Simulation summary

| formula | space group | system | method | result | experiment |
|---|---|---|---|---|---|
| Cu2SCl | P-4m2 | (100) surface | r2SCAN | workfunction 5.78 eV | - |
| Ag2 Mn1 | Immm | - | r2SCAN | mass density 8.96 g cm⁻³; ΔE vs. competing phases 48 meV per atom; atomization energy per atom 2.96 eV per atom; D(EF) 0.36 per eV per atom | - |
| Ru2B3 | R-3m | - | r2SCAN | mean atomic volume 9.4 Å³ per atom | Ru2B3 (P63/mmc): volume 9.36 Å³/atom (diffraction) |
| C5 F2 La2 N4 Si7 | Cmc2_1 | (100) facet | r2SCAN | ionization potential 6.48 eV | - |
| Ge2 Sc1 | Cmcm | - | r2SCAN | mean atomic volume 18.4 Å³ per atom | - |
| CaSiTeO6 | P21/c | - | r2SCAN | modulus of elasticity in shear 61 GPa; Young's modulus 150 GPa | - |
| Ir1 O5 Y1 | C2/c | - | r2SCAN | magnetic moment per atom 0.00 μ_B/atom | - |
| cubic perovskite RbTaO3 | - | - | r2SCAN | incompressibility 206 GPa | - |